- K3Ni2Br4Cl3 in Immm: r²SCAN+rVV10 calculated energy band gap 1.89 eV
- Al₂Se₃ in No. 62: r²SCAN+rVV10 calculated energy band gap 1.84 eV; vs experimental value: Al2Se3 (α): band gap = 3.1 eV
- Na₃Bi₂O₂F₅ in No. 139: r2SCAN calculated energy band gap 4.53 eV
- Sr₂NBr in No. 166: r²SCAN+rVV10 calculated energy band gap 2.21 eV
- CaLaAlO4 in I4mm: HSE06 calculated energy band gap 4.58 eV
- Cs₂NaScI₆ in No. 225: DD-r²SCANH with spin-orbit coupling calculated energy band gap 4.27 eV; vs experimental value: optical gap = 3.1 eV (powder, diffuse reflectance)
- K₂ZrWN₄ in No. 82: r2SCAN calculated energy band gap 2.84 eV
- ordered MnSe₀.₅S₀.₅ in No. 187: HSE06 calculated energy band gap 2.24 eV
- TeO₂ in No. 43: HSE06 calculated energy band gap 4.40 eV; vs experimental value: TeO2 (P41212): optical gap = 3.69 eV (from a Tauc plot for an indirect gap, at room temperature, by diffuse reflectance, on a powder)
- Dy₂CdO₄ in No. 227: HSE06 (remark: 4f levels left out) calculated energy band gap 4.06 eV
- LuThO₂N in No. 156: HSE06 calculated energy band gap 4.35 eV
- CsMgFeS₃ in No. 40: r²SCAN+rVV10 calculated energy band gap 1.06 eV